Simulation summary

Task: estimate the PBE+D3(BJ) result for B2NAs (Cmm2).
Answer: average volume per atom 13.7 Å^3/atom

Q: What does DFT (PBEsol) give for ordered Al0.5Ga1.5NSb (Cm, monoclinic) (1.5 GPa)?
A: The electronic density of states near the Fermi level (within about 0.2 eV) is 0.222 states/eV per atom.

Task: estimate the DFT (r2SCAN) result for MoPt2-type VPt2 (Immm, orthorhombic) ((100)-plane biaxial strain: -1.2%).
Answer: longest V bond length in the first coordination shell 2.809 Å and relative change in the (100) interplanar spacing 0.881 %

Q: What does EAM (force field) give for Fe2PtPd (Pmmm, orthorhombic)?
A: The average volume per atom is 13.0 Å^3/atom.

Task: estimate the PW91 result for LiNa2CuSe2 (P-6m2, hexagonal) ((0001)-plane biaxial strain: +1%).
Answer: theoretical direct gap E_g,dir 0.426 eV

Q: What does DFT (PBE) give for MgCu2VO4 (P-6m2, hexagonal) (remark: doubtful)?
A: The electronic density of states near the Fermi level (within about 0.2 eV) is 0.207 states/eV per atom.

Task: estimate the DFT (PBE) result for an atomically thin sheet of GeBiInTe4 (biaxially strained in plane by +1%).
Answer: mean NN distance 3.005 Å, thickness between the outermost atoms 10.64 Å, minimum first-shell distance around Ge 3.020 Å and longest Ge bond length in the first coordination shell 3.023 Å

Q: What does PET-OMAD-S+D3(BJ) (machine-learned potential) give for ordered Sc0.375In0.25Al0.375N (Cm, monoclinic) (Cm chemical order, 67% hetero-pairs)?
A: The average volume per atom is 10.4 Å^3/atom.

Q: What does SevenNet-0+D3(BJ) (machine-learned potential) give for Nb2O5 (Pmmn)?
A: The average volume per atom is 14.5 Å^3/atom.
As measured, Nb2O5 (C2/c) has a volume of 11.91 Å³/atom (diffraction).

Q: What does HSE06@PBE give for antifluorite Li2Te (Fm-3m, cubic)?
A: The theoretical band gap E_g is 3.15 eV.

Task: estimate the non-SCC DFTB (tight binding) result for w-BN (P63mc) (-1% biaxial strain in the (10-10) plane).
Answer: average volume per atom 6.3 Å^3/atom
Experimentally, unstrained BN (F-43m) has a volume of 5.91 Å³/atom (diffraction).

Task: estimate the PET-OMat-S (machine-learned potential) result for Ti3NbN4 (R-3m).
Answer: lowest zone-center optical phonon frequency (negative if imaginary) 80.44 cm⁻¹

Q: What does SevenNet-l3i5+D3(BJ) (machine-learned potential) give for LaH2F (P6/mmm, hexagonal) ([11-20] axis strained uniaxially by -1%)?
A: The average volume per atom is 16.4 Å^3/atom.

Q: What does DFT (PBE) give for HfV2WN4 (P3m1) (at 4.5 GPa)?
A: The lattice parameter a is 2.885 Å, the cell parameter along the c axis is 10.76 Å, the volumetric mass density is 11.14 g/cm3, the mean NN distance is 2.106 Å and the avg. NN distance at the V site (6 neighbors) is 2.095 Å.

Q: What does DFT (r2SCAN) give for ordered PbS0.5Se0.5 (C2/m, monoclinic) ((001)-plane biaxial strain: +2%)?
A: The strain-induced change in total energy is 6.867 meV atom⁻¹ and the average in-plane normal stress (+ tensile, − compressive) is 1.952 GPa.

Task: estimate the PET-MAD-S 1.6 (machine-learned potential) result for AgCd2InS4 (Pmn21, orthorhombic).
Answer: formation enthalpy -0.71 eV/atom

Task: estimate the DFT (PBE) result for VMoGe4 (Pmc21, orthorhombic).
Answer: electronic density of states near the Fermi level (within about 0.4 eV) 0.455 states/eV per atom

Task: estimate the DFT (PBE) result for AlBAsSb (R3m) (remark: without LO-TO splitting).
Answer: highest optical phonon frequency at Γ 585 cm⁻¹

Q: What does DFT (PBEsol) give for ordered CoP0.5As0.5 (Pmc21, orthorhombic) (under biaxial strain of -3.6% in the (001) plane, other dimensions fixed)?
A: The mean NN distance is 2.201 Å, the minimum first-shell distance around As is 2.246 Å and the longest As bond length in the first coordination shell is 2.330 Å.

Q: What does DFT (PBE) give for K4CdP2 (R-3m, rhombohedral) (remark: doubtful)?
A: The static dielectric constant κ is 8.7.

Q: What does DFT (PBEsol) give for 3C-SiC (F-43m) (+3% biaxial strain in the (111) plane)?
A: The lattice parameter a is 4.435 Å, the volumetric mass density is 3.056 g/cm3, the mean NN distance is 1.891 Å, the minimum first-shell distance around C is 1.891 Å, the longest C bond length in the first coordination shell is 1.930 Å and the relative change in the (111) interplanar spacing is -0.611 %.
In experiments on unstrained SiC (cubic, F-43m), a = 4.348 Å. In experiments on unstrained SiC (β, fcc, F-43m), the density is 3.17 g/cm³.

Q: What does DFT (PBE) give for cubic TiH2 (1.5 GPa)?
A: The lattice parameter a is 4.407 Å, the volumetric mass density is 3.871 g/cm3, the mean NN distance is 1.908 Å, the minimum first-shell distance around Ti is 1.908 Å, the longest Ti bond length in the first coordination shell is 1.908 Å and the volume strain ε_V is -1.041 %.
In the lab, TiH2 (CaF2 type, Fm-3m) at ambient pressure shows a = 4.454 Å. In the lab, TiH2 (fcc, Fm-3m) at ambient pressure shows a density of 3.752 g/cm³.

Task: estimate the r²SCAN+D4 result for La4B2N5 (C2/m, monoclinic).
Answer: electronic density of states near the Fermi level (within about 0.4 eV) 0.111 states/eV per atom

Q: What does MACE-MPA-0 (machine-learned potential) give for CoNi4Si10 (Immm) (+3% uniaxial strain along [001], other dimensions held)?
A: The strain-induced change in total energy is 8.744 meV atom⁻¹ and the uniaxial stress σ (positive in tension) is 6.684 GPa.